Simulation summary

With r2SCAN meta-GGA, we obtain for AlTi₄N₅ (I4/mmm) a density of 5.16 g/cc, a ΔE vs. competing phases of 89 meV per atom, a cohesive energy per atom of 6.42 eV atom⁻¹ and a density of states at the Fermi level of 0.40 per eV per atom.

With rev-vdW-DF2, we obtain for RuBi₄I₂ (I4/m) a density of 8.22 g/cc and a ΔE vs. competing phases of -7 meV per atom.

Calculations on RaSrAs₂ (P6̄m2) with r2SCAN+rVV10 yield a four-phonon scattering rate of heat-carrying phonons normalized to their total rate at 300 K (Boltzmann equation, r2SCAN functional) of 6 % and a maximum directional lattice thermal conductivity at 300 K from the Boltzmann transport equation with r2SCAN of 3.14 W/(m·K).

Calculations on NaAlS₂ (I4/mcm) with r2SCAN meta-GGA (remark: without LO-TO splitting) yield an ω_max(Γ) of 500 cm-1.

Calculations on garnet-type Cd₃Sc₂Ge₃O₁₂ with r2SCAN meta-GGA yield a density of 5.73 g/cc, a ΔE vs. competing phases of -22 meV per atom and a cohesive energy per atom of 5.08 eV atom⁻¹.

With HSE06 hybrid DFT, we obtain for Cs₂CdPb₄ (Imm2) a calculated minimum vertical gap between the valence and conduction bands of 1.22 eV.

Calculations on PaO2(IO3) (Pna21) with r2SCAN meta-GGA yield a mean atomic volume of 16.8 A^3/atom.

With r2SCAN+D4, we obtain for Li₅CuI₃Br₃ (P31m) a smallest separation ΔE_min to the next band for near-edge hole states of 0.00 eV, a smallest principal effective mass of holes of 2.33 m0 and an energy separation between the highest and second-highest valence bands at the VBM k-point of 0.00 eV.

Calculations on SnNb₂O₆ (P3̄) with r2SCAN meta-GGA yield a calculated minimum vertical gap between the valence and conduction bands of 2.40 eV.

With DFT (PBEsol), we obtain for KMg₂Cd₂As₃ (R3̄m) a density of 4.44 g/cc.

With r2SCAN meta-GGA, we obtain for MgPt4In4 (R-3m) a hyperbolic window width ΔE of 0.00 eV, a CIELAB chroma C*ab of 16, a L* colour parameter of 82, a color coordinate a* of 3, a b* value of 15 and a lowest plasma energy ħω_p over all polarisations of 4.57 eV.

With r2SCAN meta-GGA, we obtain for ThPtAg (P6̄m2) a net magnetization of 0.00 μB per atom.

With r2SCAN+rVV10, we obtain for Sc₂ZrReC₄ (Immm) a density of 7.34 g/cc, a ΔE vs. competing phases of 162 meV per atom, a cohesive energy per atom of 7.20 eV atom⁻¹ and a density of states at the Fermi level of 0.29 per eV per atom.

Calculations on TaC (P6₃/mmc) with DFT (PBEsol) yield an electron-phonon resistivity at 300 K along the direction of highest conductivity of 17.36 μΩ-cm, a ratio of the resistivity along the least conductive direction to that along the most conductive of 1.32, a phonon contribution to the electrical resistivity at 77 K (Ziman formula) of 2.03 μΩ-cm, a phonon-limited temperature coefficient of resistivity α (300 K) of 0.44 % per K, an electron mean free time in the Drude model at 300 K of 17.5 fs and a ħω_p (PBEsol) of 3.85 eV. Experimentally, TaC (Fm-3m) has a plasma energy of 7.9 eV (fit to optical phase data).

With r2SCAN+rVV10, we obtain for Na₃AlF₆ (P3̄1c) a density of 2.77 g/cc, a ΔE vs. competing phases of 23 meV per atom and a cohesive energy per atom of 4.66 eV atom⁻¹. In experiments on Na3AlF6 (cryolite, P21/c), the density is 2.95 g/cm³.

With r2SCAN+rVV10, we obtain for Ba₃CaP₂Br₂ (Cm) a formation energy from the elements of -1.81 eV atom⁻¹.

With r2SCAN meta-GGA, we obtain for A15 Ta₃Sb a mean atomic volume of 18.3 A^3/atom. In the lab, it shows a volume of 18.24 Å³/atom (diffraction).

With r2SCAN meta-GGA, we obtain for SrGa₂GeO₆ (C2/m) a mean atomic volume of 13.0 A^3/atom.

Calculations on K₃Ni(CN)₃ (P6₃/m) with r2SCAN meta-GGA yield a net magnetization of 0.00 μB per atom.

With r2SCAN meta-GGA, we obtain for LiCa₂Pt (Fm3̄m) a density of 5.12 g/cc, a ΔE vs. competing phases of 83 meV per atom, a cohesive energy per atom of 3.40 eV atom⁻¹ and a density of states at the Fermi level of 0.66 per eV per atom.

Calculations on Lu4Pt3 (P4/mmm) with r2SCAN meta-GGA yield a flat-surface absorptance averaged over the solar spectrum of 37 %, a −ε′/ε″ (633 nm) of 0.72, a reflectance R at λ = 633 nm of 65 % and a visible light transmission (VLT) at 10 nm film thickness of 43 %.

With DFT (PBEsol), we obtain for Ca₂HgAl₂ (I4/mmm) a formation energy from the elements of -0.17 eV atom⁻¹.

Calculations on Rb₂HfCl₆ (P3̄m1) with r2SCAN+rVV10 yield a highest zone-centre vibrational wavenumber excluding the longitudinal-optical (LO) shift of 339 cm-1, a wavenumber of the most intense Raman band in the 120–400 cm⁻¹ region of 165 cm-1, a Raman scattering efficiency of the strongest peak in the 120–400 cm⁻¹ range of 113.2 10⁻⁹ per cm and steradian, a combined scattering efficiency of all Raman peaks from 120 to 400 cm⁻¹ (longitudinal optical phonons omitted) of 327.4 10⁻⁹ per cm and steradian and an integrated intensity of the strongest Raman peak between 120 and 400 cm⁻¹ relative to the total above 50 cm⁻¹ (LO modes excluded) of 31 %.

With r2SCAN meta-GGA, we obtain for CaNiO3 (R-3) a formation energy from the elements of -1.82 eV atom⁻¹.

With the Bethe-Salpeter equation (on r2SCAN's bands), we obtain for KCaH3 (Pm-3m) a BSE binding energy of the lowest singlet exciton of 0.984 eV, an energy of the first bright exciton relative to the lowest singlet exciton of 114 meV, a total oscillator strength of the first bright excitonic transition of 9.08 per nm³ and an exciton singlet–triplet splitting of 391.1 meV.

With r2SCAN meta-GGA, we obtain for CsNaHg4 (P6/mmm) a density of 8.10 g/cc, a ΔE vs. competing phases of -17 meV per atom, a cohesive energy per atom of 0.90 eV atom⁻¹ and a density of states at the Fermi level of 0.41 per eV per atom.

With r2SCAN with spin-orbit coupling, we obtain for LuHSe₂ (Cmc2₁) a CBM spin splitting (r2SCAN) of 8 meV, a single-axis spin fraction at the valence band edge in r²SCAN of 94 %, a valence-band-edge spin splitting calculated with r²SCAN of 0.000 meV, an αR (VBM, r2SCAN) of 0.06 eV Å and a valence-band-edge valley splitting calculated with r²SCAN of 0.000 meV.

Calculations on NaTlBi2Se4 (R-3m) with r2SCAN meta-GGA yield a formation energy from the elements of -0.68 eV atom⁻¹.

Calculations on Bi₃O₂SI₃ (P4mm) with r2SCAN+rVV10 yield an electron DOS mass of 0.49 m0, an electron effective mass in the lightest direction of 0.21 m0, a heaviest principal electron mass of 8.22 m0, an energy separation to the next conduction band at the CBM of 0.85 eV, a hole density-of-states effective mass of 2.81 m0 and a smallest principal effective mass of holes of 0.35 m0.

Calculations on anti-Ruddlesden-Popper Ca₄Sb₂O with r2SCAN, of the electrons alone, at long wavelengths yield an optical anisotropy Δn of 0.104 and an index of refraction (n) of 2.777.

Calculations on SrMg2Cl6 (P-31m) with r2SCAN, of the electrons alone, at long wavelengths yield an optical anisotropy Δn of 0.013 and an index of refraction (n) of 1.653.

Calculations on CaGa₂ (P6₃/mmc) with isotropic Eliashberg theory in PBEsol yield a superconducting transition temperature from isotropic Eliashberg theory of 0.0 K.